Crystal & Space group & experiment & Method & Result \\
\hline
GeN$_{8}$Si$_{2}$Sn$_{3}$ & Pm & - & GGA-PBE & crystallographic density D$_{x}$ 5.038 g/cm^3; average nearest-neighbor distance ⟨d$_{NN}$⟩ 1.847 Å; lattice constant a 8.369 Å; b lattice parameter 3.205 Å; length of lattice vector c 8.432 Å; β (conventional cell) 119.6 ° \\
CdI$_{4}$Mg & P2$_{1}$/m & - & PBE+D3(BJ) & crystallographic density D$_{x}$ 4.488 g/cm^3; average nearest-neighbor distance ⟨d$_{NN}$⟩ 2.763 Å; lattice constant a 8.655 Å; b lattice parameter 4.335 Å; length of lattice vector c 13.42 Å; β (conventional cell) 108.8 ° \\
InO$_{14}$Sc$_{3}$Si$_{4}$ & C2 & - & GGA-PBEsol & crystallographic density D$_{x}$ 3.797 g/cm^3; average nearest-neighbor distance ⟨d$_{NN}$⟩ 1.718 Å; lattice constant a 10.22 Å; b lattice parameter 8.541 Å; length of lattice vector c 6.529 Å; β (conventional cell) 115.9 ° \\
Na2Sn5Bi & I4/mmm & - & r²SCAN & crystallographic density D$_{x}$ 6.579 g/cm^3; average nearest-neighbor distance ⟨d$_{NN}$⟩ 3.344 Å; lattice constant a 6.687 Å; length of lattice vector c 9.577 Å; mean bond length at the Sn site for 12-fold coordination 3.358 Å; mean bond length at the Bi site for 12-fold coordination 3.358 Å \\
Ga3As2N & Cmc21 & - & GGA-PBEsol & crystallographic density D$_{x}$ 5.719 g/cm^3; average nearest-neighbor distance ⟨d$_{NN}$⟩ 2.130 Å; lattice constant a 11.18 Å; b lattice parameter 6.402 Å; length of lattice vector c 6.055 Å; mean bond length at the N site for 4-fold coordination 1.985 Å \\
O$_{4}$TiV & Cmcm & - & GGA-PBE & crystallographic density D$_{x}$ 3.638 g/cm^3; average nearest-neighbor distance ⟨d$_{NN}$⟩ 1.781 Å; lattice constant a 5.705 Å; b lattice parameter 8.489 Å; length of lattice vector c 6.139 Å; mean bond length at the Ti site for 6-fold coordination 2.023 Å \\
MgN$_{4}$Si$_{2}$Zn & Pc & - & GGA-PBEsol & crystallographic density D$_{x}$ 4.010 g/cm^3; average nearest-neighbor distance ⟨d$_{NN}$⟩ 1.820 Å; lattice constant a 5.013 Å; b lattice parameter 5.254 Å; length of lattice vector c 8.082 Å; β (conventional cell) 128.2 ° \\
Al$_{10}$InMg & C2/m & - & GGA-PBE & crystallographic density D$_{x}$ 3.178 g/cm^3; average nearest-neighbor distance ⟨d$_{NN}$⟩ 2.851 Å; lattice constant a 10.27 Å; b lattice parameter 5.885 Å; length of lattice vector c 8.708 Å; β (conventional cell) 125.7 ° \\
SnSiO4 & Pnc2 & - & GGA-PBEsol & crystallographic density D$_{x}$ 5.951 g/cm^3; average nearest-neighbor distance ⟨d$_{NN}$⟩ 1.793 Å; lattice constant a 4.872 Å; b lattice parameter 4.470 Å; length of lattice vector c 5.402 Å; mean bond length at the Sn site for 6-fold coordination 2.047 Å \\
Re$_{2}$Ti & P6$_{3}$/mmc & - & r²SCAN & crystallographic density D$_{x}$ 14.43 g/cm^3; average nearest-neighbor distance ⟨d$_{NN}$⟩ 2.673 Å; lattice constant a 5.160 Å; length of lattice vector c 8.391 Å; mean bond length at the Ti site for 16-fold coordination 3.050 Å \\
AlAs$_{3}$GaIn & Cc & - & r²SCAN & crystallographic density D$_{x}$ 4.921 g/cm^3; average nearest-neighbor distance ⟨d$_{NN}$⟩ 2.481 Å; lattice constant a 7.116 Å; b lattice parameter 12.34 Å; length of lattice vector c 7.112 Å; β (conventional cell) 109.4 ° \\
AlInN$_{4}$ScY & P2/m & - & GGA-PBE & crystallographic density D$_{x}$ 5.784 g/cm^3; average nearest-neighbor distance ⟨d$_{NN}$⟩ 2.214 Å; lattice constant a 5.477 Å; b lattice parameter 3.266 Å; length of lattice vector c 5.640 Å; β (conventional cell) 109.3 ° \\
calcium zirconate & Imma & CaZrO3 (perovskite type, Pnma): density 4.621 g/cm³ (X-ray cell volume) & GGA-PBE & crystallographic density D$_{x}$ 4.455 g/cm^3; average nearest-neighbor distance ⟨d$_{NN}$⟩ 2.152 Å; lattice constant a 5.800 Å; b lattice parameter 8.081 Å; length of lattice vector c 5.703 Å; mean bond length at the Zr site for 6-fold coordination 2.109 Å \\
BiLi$_{4}$S$_{8}$SbSc$_{2}$ & P-1 & - & GGA-PBEsol & crystallographic density D$_{x}$ 3.882 g/cm^3; average nearest-neighbor distance ⟨d$_{NN}$⟩ 2.616 Å; lattice constant a 6.428 Å; b lattice parameter 7.518 Å; length of lattice vector c 7.618 Å; mean bond length at the Bi site for 6-fold coordination 2.755 Å \\
GaInSe$_{2}$ & P1 & - & PBE+D3(BJ) & crystallographic density D$_{x}$ 5.892 g/cm^3; average nearest-neighbor distance ⟨d$_{NN}$⟩ 2.542 Å; mean bond length at the In site for 4-fold coordination 2.688 Å; mean bond length at the Ga site for 4-fold coordination 2.548 Å \\
Al$_{2}$As$_{4}$GaIn$_{3}$P$_{2}$ & C2 & - & GGA-PBE & crystallographic density D$_{x}$ 4.522 g/cm^3; average nearest-neighbor distance ⟨d$_{NN}$⟩ 2.498 Å; lattice constant a 5.867 Å; b lattice parameter 17.61 Å; length of lattice vector c 5.897 Å; β (conventional cell) 90.01 ° \\
CsF$_{6}$TiTl & P3m1 & - & GGA-PBEsol & crystallographic density D$_{x}$ 5.116 g/cm^3; average nearest-neighbor distance ⟨d$_{NN}$⟩ 2.107 Å; lattice constant a 6.019 Å; mean bond length at the Tl site for 12-fold coordination 3.114 Å \\
Cu6AsPS8 & Pm & - & GGA-PBE & crystallographic density D$_{x}$ 4.215 g/cm^3; average nearest-neighbor distance ⟨d$_{NN}$⟩ 2.231 Å; lattice constant a 6.151 Å; b lattice parameter 7.405 Å; length of lattice vector c 6.432 Å; β (conventional cell) 90.01 ° \\
Al$_{4}$CdMgS$_{8}$ & F-43m & - & r²SCAN & crystallographic density D$_{x}$ 3.105 g/cm^3; average nearest-neighbor distance ⟨d$_{NN}$⟩ 2.429 Å; lattice constant a 10.23 Å; mean bond length at the Al site for 6-fold coordination 2.431 Å \\
potassium triselenide & Cmc2$_{1}$ & density 3.31 g/cm³ (directly measured, not X-ray density), a = 7.692, b = 10.408, c = 7.717 Å (diffraction, on the paper's own axes) & GGA-PBEsol & crystallographic density D$_{x}$ 3.588 g/cm^3; average nearest-neighbor distance ⟨d$_{NN}$⟩ 2.760 Å; lattice constant a 7.472 Å; b lattice parameter 10.47 Å; length of lattice vector c 7.454 Å; average distance between each Se atom and its closest neighbour 2.419 Å \\
Sn3SiGe2C2 & Cmm2 & - & GGA-PBE & crystallographic density D$_{x}$ 5.634 g/cm^3; average nearest-neighbor distance ⟨d$_{NN}$⟩ 2.182 Å; lattice constant a 6.933 Å; b lattice parameter 8.155 Å; length of lattice vector c 5.771 Å; mean bond length at the Ge site for 4-fold coordination 2.624 Å \\
lithium tetraselenophosphate & I-42m & - & LDA & crystallographic density D$_{x}$ 3.564 g/cm^3; average nearest-neighbor distance ⟨d$_{NN}$⟩ 2.316 Å; lattice constant a 5.843 Å; length of lattice vector c 10.03 Å; average distance between each Se atom and its closest neighbour 2.205 Å \\
CN$_{3}$Ti$_{4}$ & Pm-3m & - & GGA-PBEsol & crystallographic density D$_{x}$ 5.409 g/cm^3; average nearest-neighbor distance ⟨d$_{NN}$⟩ 2.112 Å; lattice constant a 4.224 Å; mean bond length at the N site for 6-fold coordination 2.112 Å; mean bond length at the C site for 6-fold coordination 2.112 Å \\
Co$_{2}$O$_{6}$SnTi & R3 & - & GGA-PBEsol & crystallographic density D$_{x}$ 5.971 g/cm^3; average nearest-neighbor distance ⟨d$_{NN}$⟩ 1.967 Å; lattice constant a 5.127 Å; length of lattice vector c 13.94 Å; mean bond length at the Ti site for 6-fold coordination 1.995 Å; mean bond length at the Sn site for 6-fold coordination 2.085 Å \\
CoRu3Si8 & Pm-3m & - & LDA & crystallographic density D$_{x}$ 5.812 g/cm^3; average nearest-neighbor distance ⟨d$_{NN}$⟩ 2.308 Å; lattice constant a 5.514 Å; mean bond length at the Co site for 8-fold coordination 2.267 Å; mean bond length at the Ru site for 8-fold coordination 2.430 Å \\
O$_{2}$Pt$_{3}$S$_{4}$Zn & Amm2 & - & GGA-PBE & crystallographic density D$_{x}$ 8.353 g/cm^3; average nearest-neighbor distance ⟨d$_{NN}$⟩ 2.220 Å; lattice constant a 3.488 Å; b lattice parameter 8.394 Å; length of lattice vector c 11.01 Å; mean bond length at the O site for 3-fold coordination 2.152 Å \\
ScInGaAlSe6 & R3 & - & GGA-PBEsol & crystallographic density D$_{x}$ 5.352 g/cm^3; average nearest-neighbor distance ⟨d$_{NN}$⟩ 2.581 Å; lattice constant a 6.643 Å; length of lattice vector c 17.79 Å; mean bond length at the In site for 6-fold coordination 2.764 Å; mean bond length at the Sc site for 6-fold coordination 2.668 Å \\
SiC3 & Imm2 & - & r²SCAN & crystallographic density D$_{x}$ 3.289 g/cm^3; average nearest-neighbor distance ⟨d$_{NN}$⟩ 1.627 Å; lattice constant a 2.792 Å; b lattice parameter 9.429 Å; length of lattice vector c 4.920 Å; mean bond length at the Si site for 4-fold coordination 1.866 Å \\
Mg12As6BiP & R-3m & - & GGA-PBEsol & crystallographic density D$_{x}$ 3.394 g/cm^3; average nearest-neighbor distance ⟨d$_{NN}$⟩ 2.660 Å; lattice constant a 8.856 Å; length of lattice vector c 21.20 Å; mean bond length at the P site for 6-fold coordination 2.663 Å; mean bond length at the Bi site for 6-fold coordination 2.832 Å \\
Na2TaNbO6 & R3 & - & GGA-PBEsol & crystallographic density D$_{x}$ 5.806 g/cm^3; average nearest-neighbor distance ⟨d$_{NN}$⟩ 2.020 Å; lattice constant a 5.493 Å; length of lattice vector c 13.66 Å; mean bond length at the Na site for 6-fold coordination 2.505 Å \\
Rh2CdPbGe2 & Cm & - & GGA-PBE & crystallographic density D$_{x}$ 9.923 g/cm^3; average nearest-neighbor distance ⟨d$_{NN}$⟩ 2.680 Å; lattice constant a 8.889 Å; b lattice parameter 5.680 Å; length of lattice vector c 6.203 Å; β (conventional cell) 134.2 ° \\
SeTe$_{3}$Zn$_{4}$ & P-43m & - & GGA-PBE & crystallographic density D$_{x}$ 5.365 g/cm^3; average nearest-neighbor distance ⟨d$_{NN}$⟩ 2.583 Å; lattice constant a 6.072 Å; mean bond length at the Te site for 4-fold coordination 2.662 Å; mean bond length at the Se site for 4-fold coordination 2.535 Å \\